First-principles data

r²SCANh run on MgBa2S2Br2 (I4/mmm, no. 139), +2% biaxial strain in the (100) plane, other dimensions held finished: calculated Eg^dir = 3.833 eV
evGW@r²SCAN run on Mg5CdZn2O8 (magnesium cadmium zinc oxide) (P4/mmm, no. 123), at 10 GPa finished: calculated Eg^dir = 5.959 eV
GW (G0W0@HSE06) run on NaS (sodium sulfide) (P-1, no. 2) finished: calculated Eg^dir = 4.408 eV
TASK run on SnPb2S2Te (P-3m1, no. 164), -1.2% uniaxial strain along [0001] finished: calculated Eg^dir = 0.974 eV
DFT (LDA) run on HfS2 (R-3m) finished: calculated Eg^dir = 1.777 eV
r²SCAN50 run on Ga2In5Sb3As4 (R3m, no. 160) finished: calculated Eg^dir = 1.411 eV
CAM-B3LYP run on ZnGeO3 (Amm2, no. 38) finished: calculated Eg^dir = 6.511 eV
PBEsol+D3(BJ) run on ZnAg2GeSe4 (I-4, no. 82) finished: calculated Eg^dir = 0.164 eV
HISS+SOC run on ZnSb2Te (R3m, no. 160) finished: calculated Eg^dir = 0.334 eV
DFT (LDA) run on TaNO (I41md), +1.5% biaxial strain in the (001) plane finished: calculated Eg^dir = 1.724 eV [expt.: unstrained TaNO (C2/m): smallest direct gap = 2.59 eV (powder, optical)]
TASK run on Al3GaAs2PSb (Pm, no. 6), +0.5% biaxial strain in the (001) plane finished: calculated Eg^dir = 1.083 eV
DFT-HSE06 run on In5P2As2Sb (I-4m2, no. 119) finished: calculated Eg^dir = 0.498 eV